At the r2SCAN level, michenerite (BiPdTe) shows an average volume per atom of 25.3 Å^3/atom. At the r2SCAN+rVV10 level, In3W2O4 (space group P21/m, #11) shows an average volume per atom of 15.4 Å^3/atom. At the r2SCAN+rVV10 level, CaY5Si6Te18 (space group P1, #1) shows an average volume per atom of 32.8 Å^3/atom. According to HSE06, Sc4Se5S (space group C2/m) has an average volume per atom of 23.8 Å^3/atom. At the r2SCAN level, KZr2O2N (space group P63/mmc) shows an average volume per atom of 13.8 Å^3/atom. According to r2SCAN, Li4Mg9Ta2O16 (space group R-3m, #166) has an average volume per atom of 9.8 Å^3/atom. At the LDA level, Ni8P (space group Cmmm) shows an average volume per atom of 10.4 Å^3/atom. According to r2SCAN, TiTa2O3 (space group P4/mmm, #123) has an average volume per atom of 12.0 Å^3/atom. At the r2SCAN+rVV10 level, rhombohedral GeSe (no spin) shows an average volume per atom of 22.9 Å^3/atom. Experiment gives GeSe (Pnma) a volume of 22.57 Å³/atom (diffraction). At the r2SCANh level, BiTa7V7TcO40 (space group Cm, #8) shows an average volume per atom of 16.2 Å^3/atom. According to r2SCAN, Ca5La4Ge10 (space group Amm2) has an average volume per atom of 25.4 Å^3/atom. At the HSEsol level, PbLu15W7TcO48 (space group P1) shows an average volume per atom of 11.8 Å^3/atom.